Task: estimate the DFT-PBEsol result for the tetragonal Mg3Y2(110) surface in P4/mmm, no. 123 (7.9 Å thick).
Answer: computed Eg 0.00 eV

Task: estimate the r2SCAN+D3(BJ)-ATM+SOC result for the tetragonal Ta3VW4(110) surface in P4/mmm, no. 123 (6.7 Å thick).
Answer: computed Eg 0.00 eV

Task: estimate the DFT-PBEsol result for the tetragonal Na2SrCoO4(100) surface in I-4, no. 82 (14.2 Å thick).
Answer: computed Eg 0.00 eV

Q: What does hybrid DFT (HSE06) give for K3RbCl8F4 in I4/mmm?
A: The computed Eg is 4.16 eV.

Task: estimate the HSE12s result for the (100) surface of CoNiInSb in P21 (14.6 Å film).
Answer: computed Eg 0.00 eV

Task: estimate the hybrid DFT (HSE06) result for a (11-20) film of Ta3TiC4 (about 8 Å thick ({110} on the underlying cubic axes), with W for the outermost Ta).
Answer: computed Eg 0.00 eV

Task: estimate the PBEsol+SOC result for tetragonal RbCo2Se2 in I4/mmm, no. 139.
Answer: computed Eg 0.00 eV

Task: estimate the WC result for the monoclinic Ba2Mg3Pt2(110) surface in C2/m, no. 12 (8.0 Å thick).
Answer: computed Eg 0.00 eV

Task: estimate the hybrid DFT (HSE06) result for tetragonal ZrAu in P4/nmm, no. 129.
Answer: computed Eg 0.00 eV

Task: estimate the HISS+SOC result for the monoclinic CdSbO2Cl(010) surface in P21/m, no. 11 (6.0 Å thick).
Answer: computed Eg 4.14 eV

Q: What does hybrid DFT (HSE06) give for the rock-salt neptunium monotelluride(110) surface (4.3 Å thick)?
A: The computed Eg is 0.00 eV.

Task: estimate the hybrid DFT (HSE06) result for the orthorhombic MgZn2S2Se(010) surface in Imm2, no. 44 (11.8 Å thick).
Answer: computed Eg 3.26 eV

Q: What does DFT-PBEsol give for the (100) surface of Fe3PtNi2 in Pmma (3.6 Å film)?
A: The computed Eg is 0.00 eV.

Q: What does DFT (r2SCAN) give for the tetragonal TiSiSb(100) surface in P4/nmm, no. 129 (10.8 Å thick)?
A: The computed Eg is 0.00 eV.

Task: estimate the HISS result for the (010) surface of Sr2SiO4 in Fddd (12.7 Å film).
Answer: computed Eg 4.58 eV

Q: What does DFT (LDA) give for CuAuInAlTe4 in I-4?
A: The computed Eg is 0.00 eV.

Task: estimate the HSEsol+SOC result for tetragonal BaZnTiSe4 in P4/nbm, no. 125.
Answer: computed Eg 2.64 eV

Task: estimate the hybrid DFT (HSE06) result for rhombohedral In2CS in R-3m, no. 166.
Answer: computed Eg 0.00 eV

Q: What does hybrid DFT (HSE06) give for the tetragonal Ta3WMo2(110) surface in P4/mmm, no. 123 (9.0 Å thick)?
A: The computed Eg is 0.00 eV.

Q: What does DFT-PBEsol give for a slab model of the (001) surface of ZrTaSi (approximately 7 Å thick, indexed in the ordered unit cell, with Hf on the outermost Zr sites)?
A: The computed Eg is 0.00 eV.

Task: estimate the hybrid DFT (HSE06) result for the trigonal CsRbPtC2(11-20) surface in P3m1, no. 156 (5.5 Å thick).
Answer: computed Eg 0.99 eV

Q: What does hybrid DFT (HSE06) give for the alpha-uranic oxide(10-10) surface in P-3m1, no. 164 (19.5 Å thick)?
A: The computed Eg is 3.03 eV.
When UO3 (P-3m1) is measured, the band gap is 2.26 eV (film, UV-vis spectroscopy).

Task: estimate the hybrid DFT (HSE06) result for the monoclinic KGeF3(010) surface in P21/m, no. 11 (11.2 Å thick).
Answer: computed Eg 5.43 eV

Task: estimate the LC-ωPBE result for CaCu2SiSe3Te in Cm.
Answer: computed Eg 6.92 eV